* FeCoNi2 (space group Pmm2), +2.4% biaxial strain in the (100) plane: MACE-MPA-0 (machine-learned potential) cell volume per atom 11.4 Å3/atom
* SnSb2O6 (space group R3), +1% uniaxial strain along [11-20]: MACE-MPA-0+D3(BJ) (machine-learned potential) cell volume per atom 15.0 Å3/atom
* gallium nitride (GaN) (space group P6_3/mmc), at p = 10 GPa: LDA cell volume per atom 10.3 Å3/atom [measured: GaN (P63mc) at ambient pressure: volume = 11.52 Å³/atom (diffraction)]
* CuIn (space group Pm-3m): PBEsol cell volume per atom 16.8 Å3/atom
* bismuth lead tin oxide (Bi2PbSnO6) (space group Pmm2): PBEsol cell volume per atom 16.7 Å3/atom
* wurtzite Si0.5Ge0.5 (space group P6_3mc): SevenNet-l3i5 (machine-learned potential) cell volume per atom 21.9 Å3/atom
* magnesium cobalt oxide (MgCoO2) (space group Cm), +0.5% equibiaxial strain in (100): PBE cell volume per atom 12.0 Å3/atom
* PbZrO2Se (space group P4/mmm), at 5 GPa: PW91 cell volume per atom 18.4 Å3/atom
* CaZn2PAs (space group P2/m): PBE cell volume per atom 22.5 Å3/atom
* cinnabar-phase CdTe: CHGNet 0.3.0 (machine-learned potential) cell volume per atom 32.6 Å3/atom [measured: CdTe (F-43m): volume = 34.01 Å³/atom (diffraction)]
* intermetallic WRe (space group Pm-3m), at p = 16 GPa: LAK cell volume per atom 15.1 Å3/atom
* SbNbTe4 (space group P-6m2): LDA cell volume per atom 26.9 Å3/atom
* lead zirconium oxide (Pb2Zr7O16) (space group R-3): PBEsol cell volume per atom 12.7 Å3/atom
* beta-Ga2O3, +0.75% equibiaxial strain in (010): GFN1-xTB (tight binding) cell volume per atom 11.3 Å3/atom [measured: unstrained Ga2O3 (C2/m): volume = 10.44 Å³/atom (273 K, diffraction)]
* ordered Sn0.2Ge0.8Se0.2Te0.8 (space group Cm), -2% equibiaxial strain in (010): PBEsol cell volume per atom 25.3 Å3/atom
* TaTiS2Se2 (space group C2/m): LDA cell volume per atom 19.3 Å3/atom